HSE06 run on In2Cd2S5 (R3m) finished: calculated band gap = 1.27 eV
r2SCAN run on Ta2Ni7 (C2/m), (100) surface, no spin finished: γ_surf = 2.68 J m⁻²
GW (G₀W₀@r2SCAN) run on Bi3O4Cl (C2/c), start: r²SCAN finished: calculated band gap = 4.01 eV [observed: optical gap = 2.79 eV (powder, indirect)]
r2SCAN run on Hf5ScN6 (C2/m) finished: particle elongation (Gibbs–Wulff construction) = 1, equilibrium crystal shape (ECS) flatness = 1.003, area-weighted mean surface energy from the Wulff construction = 1.67 J m⁻², formation energy of a 5-nanometer particle = -1.790 eV atom⁻¹, sphericity of the Wulff shape = 0.81
r2SCAN run on BiMnVO5 (P-1) finished: calculated band gap = 1.48 eV [observed: band gap = 1.8 eV (powder, diffuse reflectance)]
HSE06 run on zircon-type scandium orthovanadate finished: cell volume per atom = 11.7 Å^3/atom [observed: volume = 11.79 Å³/atom (296 K, diffraction)]
r2SCAN+rVV10 run on CdHg2SeS2 (Cmc2_1) finished: mass density = 6.86 g/cc, ΔE vs. competing phases = 44 meV per atom, cohesive energy per atom = 2.31 eV atom⁻¹
r2SCAN run on Rb3Ge4 (Immm) finished: shear modulus of elasticity = 10 GPa, Young's modulus (Y) = 26 GPa
revTPSS run on Ga2CuTa (P4/mmm) finished: calculated band gap = 0.00 eV
r2SCAN run on ZnCoZr (Imma) finished: mass density = 7.80 g/cc, ΔE vs. competing phases = 75 meV per atom, cohesive energy per atom = 4.20 eV atom⁻¹, Fermi-level density of states = 0.66 per eV per atom
r2SCAN run on In6Ni4Ho(2 1 1) surface (I-42m), without spin polarization finished: γ_surf = 1.27 J m⁻²
strained cells' stresses (r2SCAN+rVV10) run on titanium nitride fluoride (Pmmn), temperature: 300, carriers: electrons, doping: 19 finished: longitudinal elastic stiffness given to AMSET = 163 GPa
r2SCAN run on Pd8As2P (C2/m) finished: cell volume per atom = 15.1 Å^3/atom
r2SCAN+rVV10 run on SnHgCuAgSe4 (I-4) finished: mass density = 6.46 g/cc, ΔE vs. competing phases = 23 meV per atom, cohesive energy per atom = 3.07 eV atom⁻¹
r2SCAN run on Ir3TiO8 (Immm) finished: B_0 = 281 GPa
r2SCAN run on Zr4HfN4 (C2/m) finished: E_f = -1.75 eV atom⁻¹